A Ge-on-Ta substitution (Ge(Ta)) in monoclinic Ba₂BiTaO₆ (substituted fraction x = 1/4) was studied in r²SCAN+rVV10, where its computed largest E_g near the Fermi energy equals 2.296 eV and its computed HOMO-LUMO gap equals 0.000 eV. In experiments on Ba2BiTaO6 (R-3), the band gap is 3.2 eV (film, 40 nm, optical absorption).